First-principles data

triclinic Mo₂O₂Br₇Cl (P1, No. 1) was studied in HSE06+D3(BJ), where its computed electronic band gap equals 1.34 eV.
monoclinic Lu₃LaN₂Se₂F₂ (Cm, No. 8) was studied in r²SCAN, where its average volume per atom equals 18.9 Å³ per atom.
Within revM06, cubic Cs₃SeO₄H (P4̄3m, No. 215) is found to have a computed electronic band gap of 4.25 eV.
Within PBEsol+DMFT, orthorhombic NiCo₅Pd₂Ge₄ (Fmm2, No. 42) is found to have a largest long-lived d-shell local moment in the paramagnetic state of 0.588 μB, a max. d-shell μ_inst of 1.500 μB and a mass enhancement factor of 1.815.
orthorhombic CuCsClBr (Cmcm, No. 63) was studied in r²SCAN, where its average ε∞ equals 3.395 and its orientationally averaged refractive index in the long-wavelength limit equals 1.843.
Within rSCAN, cubic InPtLi₂ (F4̄3m, No. 216) is found to have an average volume per atom of 15.9 Å³ per atom.
Within SOGGA, Ba2CN2BrI (Cm) (at 3 GPa) is found to have a static dielectric constant κ of 8.2.
Within PBEsol, hexagonal Ti₆SeO₅ (P6̄2m, No. 189) (+2% (101̄0) biaxial strain) is found to have a lowest zone-center optical phonon frequency (negative if imaginary) of 158.4 1/cm.
palmierite-type Ba₃P₂O₈ was studied in r²SCAN+D3(BJ)-ATM, where its computed direct band gap equals 5.957 eV.
Within HSE06, RuCuP (F-43m) (on the lattice of RuPdP) is found to have a mean density of states in a window of roughly ±0.2 eV centred on EF of 0.420 states/eV per atom and an average Fermi velocity of 7.331 10⁵ m/s.
tetragonal ZnCd₄S₄Te (I4̄m2, No. 119) was studied in PET-MAD-S 1.6 (machine-learned potential), where its bulk modulus B equals 57 GPa.
tetragonal NiPdSi (P4/nmm, No. 129) (lattice fixed to that of PdNiGe) was studied in PBEsol, where its mean density of states in a window of roughly ±0.2 eV centred on EF equals 0.155 states/eV per atom, its direction-averaged Drude plasma frequency equals 3.401 eV, its ωp (basal plane) equals 3.488 eV, its Drude ħω_p (c-axis component) equals 3.220 eV, its product of resistivity and electron mean free path, averaged over directions equals 27.39 10⁻¹⁶ Ω m² and its basal-plane resistivity scaling figure of merit (ρ0λ) equals 25.50 10⁻¹⁶ Ω m².
hexagonal Zr₂S (P6₃/mmc, No. 194) was studied in PBEsol, where its average volume per atom equals 19.7 Å³ per atom.
orthorhombic lanthanum diselenide (Pma2, No. 28) was studied in B3LYP, where its computed electronic band gap equals 1.20 eV. Measurements on LaSe2 (P21/c) find a band gap of 1.06 eV (film, optical transmission).
Within r²SCAN, BaPtCuZn (R3m) is found to have a basal-plane ρe-ph at 300 K of 18.44 uOhm cm, a c-axis electron-phonon resistivity at 300 K of 80.79 uOhm cm, a total EPC strength λ of 0.383 and an electron mean free path (EMFP) at 300 K of 8.503 nm.
Within PBEsol+DMFT, Ni3Si (Pm-3m) is found to have a largest long-lived d-shell local moment in the paramagnetic state of 0.074 μB, a max. d-shell μ_inst of 1.002 μB and a mass enhancement factor of 1.479.